DFT results

Q: What does MACE-MPA-0 (machine-learned potential) give for tetragonal SmPtNiSi₂ (I4mm)?
A: The Hill-averaged shear modulus GH is 35.43 GPa, the Young's modulus (Voigt–Reuss–Hill average) is 96.45 GPa, the C11 is 184.3 GPa, the C12 is 69.60 GPa, the C13 is 95.92 GPa and the C33 is 151.5 GPa.

Q: What does PBE give for cubic scandium nitride (Fm3̄m) (constrained to the InN lattice)?
A: The Hill-averaged shear modulus GH is 103.9 GPa, the Young's modulus (Voigt–Reuss–Hill average) is 239.5 GPa, the C11 is 196.9 GPa, the C12 is 74.04 GPa and the C44 is 147.7 GPa.

Q: What does PBEsol give for cubic In₄PN₃ (P4̄3m) (remark: doubtful)?
A: The Hill-averaged shear modulus GH is 40.00 GPa, the Young's modulus (Voigt–Reuss–Hill average) is 107.0 GPa, the C11 is 142.4 GPa, the C12 is 93.11 GPa, the C44 is 55.30 GPa and the Poisson's ratio (Voigt–Reuss–Hill average) is 0.337.

Task: estimate the PBE+D3 result for Se (P3121).
Answer: Hill-averaged shear modulus GH 14.40 GPa, Young's modulus (Voigt–Reuss–Hill average) 34.67 GPa, C11 23.79 GPa, C12 6.27 GPa and C13 17.40 GPa
In experiments on Se (P3121), the shear modulus is 9.2 GPa (hexagonal, 300 K, Voigt-Reuss-Hill average of measured single-crystal constants), the Young's modulus is 24 GPa, the C11 is 19.8 GPa (at room temperature, on a single crystal), the C12 is 6.6 GPa (single crystal) and the C13 is 26.2 GPa (hexagonal, single crystal, 300 K).

Task: estimate the PBE result for hexagonal KSn₂AsBr₂ (P6̄m2).
Answer: Hill-averaged shear modulus GH 12.12 GPa, Young's modulus (Voigt–Reuss–Hill average) 31.69 GPa, C11 38.12 GPa, C12 21.17 GPa, C13 18.76 GPa and C33 55.33 GPa

Task: estimate the PBEsol result for KH2PO3Se (Cm).
Answer: Hill-averaged shear modulus GH 14.44 GPa, Young's modulus (Voigt–Reuss–Hill average) 35.96 GPa, Poisson's ratio (Voigt–Reuss–Hill average) 0.245, longitudinal wave speed cL in a polycrystal 3.908 km s⁻¹ and polycrystalline transverse sound velocity 2.270 km s⁻¹

Task: estimate the PET-OMat-S (machine-learned potential) result for CaCdFe4O8 (R3m).
Answer: Hill-averaged shear modulus GH 48.15 GPa, Young's modulus (Voigt–Reuss–Hill average) 129.2 GPa, C11 206.7 GPa, C12 104.0 GPa, C13 94.02 GPa and C33 224.2 GPa

Task: estimate the MACE-MPA-0 (machine-learned potential) result for tetragonal InNaO (P4/mmm).
Answer: Hill-averaged shear modulus GH 37.92 GPa, Young's modulus (Voigt–Reuss–Hill average) 94.35 GPa and ω_max(Γ) of the simulation cell 376.0 1/cm